Computed values

| formula | symmetry | case | experiment | method | remark | result |
|---|---|---|---|---|---|---|
| Rh2CoSn (100) | I4/mmm, no. 139 | 4.0-Å-thick slab | - | DFT (PBEsol) | - | net moment 0.74 μB per atom |
| Ba6ZrO8 | Fm-3m | - | - | DFT (PBEsol) | - | longitudinal speed of sound in a polycrystal 4.912 km/s; transverse speed of sound in a polycrystal 2.712 km/s; elastic Debye temperature 330.1 K |
| BaPdSiGe2 | I4mm | (100) surface, 9.0 Å film | - | DFT (PBEsol) | - | computed band gap 0.00 eV |
| Cs2InCrI3Cl3 | Fmm2, no. 42 | - | - | optPBE-vdW | - | largest spin moment on one atom 2.948 μB |
| Ta6Co12AsP11 | P31m, no. 157 | - | - | HSE03 | - | density of states within about 0.4 eV of the Fermi level 0.397 states/eV per atom |
| YSc2N | R-3m, no. 166 | neutral V_Y, supercell of 36 atoms | - | DFT (PBEsol) | - | density of states within about 0.4 eV of the Fermi level 0.981 states/eV per atom |
| Ti4Al3 | Cmmm, no. 65 | - | - | r2SCAN+rVV10 | - | density of states within about 0.4 eV of the Fermi level 0.618 states/eV per atom |
| CuSn4 | Ccce, no. 68 | - | - | r2SCAN-L | - | density of states within about 0.4 eV of the Fermi level 0.445 states/eV per atom |
| TaNi2Al5 (100) | I4/mmm, no. 139 | 3.9-Å-thick slab | - | DFT (PBEsol) | - | surface energy 1.98 J/m² |
| LaNi8P2 | C2/m, no. 12 | neutral V_Ni (next to 9 Ni and 2 P), supercell of 33 atoms | - | DFT (r2SCAN) | - | density of states within about 0.4 eV of the Fermi level 0.755 states/eV per atom |
| CoS2O6F2 | P-3, no. 147 | two-dimensional structure, thickness of 2 layers | - | r2SCAN+rVV10 | - | computed band gap 1.80 eV |
| Ag2O3 | Fdd2 | W substituting for Ag, 1 in 12 | - | hybrid DFT (HSE06) | - | computed widest gap near the Fermi level 1.194 eV; computed gap between filled and empty levels 0.000 eV |
| Ag3AsO4 | R3c, no. 161 | Na_Ag, 1 in every 12 substituted | Ag3AsO4 (P-43n): optical gap 1.55 eV (from a Tauc plot for direct transitions, at an unstated temperature, by diffuse reflectance, on a powder) | HISS | - | computed widest gap near the Fermi level 2.388 eV; computed gap between filled and empty levels 2.388 eV |
| Pd4SeS7 | P3m1 | - | - | vdW-DF3-opt1 | doubtful: it includes the strain energy of another functional's geometry | energy of mixing from PdSe2 and PdS2 in the P-3m1 structure 1.436 meV/atom |
| RuFe2Al3 (110) | P4/mmm, no. 123 | 4.1-Å-thick slab | - | PBEsol+SOC | - | density of states within about 0.2 eV of the Fermi level 0.931 states/eV per atom; largest spin moment on one atom 2.121 μB; largest orbital moment on one atom, in size 0.072 μB |
| RbScHgBr6 (11-20) | P312, no. 149 | 10.6-Å-thick slab | - | HSEsol | - | computed band gap 3.22 eV |
| Ca2NF | Fd-3m, no. 227 | - | - | PET-MAD-S 1.6 (machine-learned potential) | - | volume 15.4 Å³ per atom |
| ZrTiAs (100) | I4/mmm, no. 139 | 5.6-Å-thick slab | - | HISS | doubtful: it includes the strain energy of another functional's geometry | surface energy 2.16 J/m² |
| enargite-type Cu3PSe4 | - | Re_Cu (site 1 of 2), 1 in every 12 substituted | undoped Cu3PSe4 (Pmn21): band gap 1.35 eV (optical band gap) | B3PW91 | doubtful | computed widest gap near the Fermi level 0.686 eV; computed gap between filled and empty levels 0.686 eV |
| K3TaSeTe3 | R3m, no. 160 | - | - | hybrid DFT (HSE06) | - | computed widest gap near the Fermi level 2.051 eV; computed gap between filled and empty levels 2.051 eV |
| YIr4Ga6 | - | (001)-oriented film, ~9 Å thick, indexed on the ordered crystal's axes, outermost Ga replaced by Ge | - | vdW-DF2 | - | work function 4.96 eV |
| AgCd2GaSe4 (100) | I-42m, no. 121 | 12.0-Å-thick slab | - | hybrid DFT (HSE06) | - | ionization potential 6.48 eV |
| SrRuP2O8 | C2/m, no. 12 | As_P, 1 in every 6 substituted | - | optPBE-vdW | - | net spin moment of the cell 5.998 μB; largest spin moment on one atom 1.404 μB |
| Ba2GaSe | P21/m, no. 11 | - | - | DFT (r2SCAN) | - | volume 37.2 Å³ per atom |
| BaZnAl3 (100) | I-4m2, no. 119 | 11.2-Å-thick slab | - | r2SCAN+SOC | - | work function 3.48 eV |
| CdZn2SSe2 | I-4m2, no. 119 | - | - | DFT (PBEsol) | without LO-TO splitting | top optical phonon 283 cm⁻¹ |
| YCo2Ga2 | P4/nmm | (100) surface, 8.1 Å film | - | TM | doubtful: it includes the strain energy of another functional's geometry | surface energy 1.80 J/m² |
| TaV3Te8 | P-6m2, no. 187 | Sb_Te (site 4 of 4), 1 in every 24 substituted | - | HSE06+D3(BJ) | - | largest spin moment on one atom 1.630 μB |
| FeGe | Pm-3m, no. 221 | - | - | hybrid DFT (HSE06) | doubtful | density of states within about 0.4 eV of the Fermi level 0.135 states/eV per atom |
| Ti2NiAl (100) | I4/mmm, no. 139 | 6.2-Å-thick slab | - | hybrid DFT (HSE06) | - | density of states within about 0.2 eV of the Fermi level 0.656 states/eV per atom |
| La5Ag4Al | P4/mmm | (110) surface, 10.6 Å film | - | PET-OMat-S (machine-learned potential) | - | surface energy 0.64 J/m² |
| Mg5Rh6Sn | C2/m, no. 12 | neutral V_Rh (next to 6 Mg and 2 Sn), supercell of 36 atoms | - | DFT (PBEsol) | - | density of states within about 0.4 eV of the Fermi level 0.486 states/eV per atom |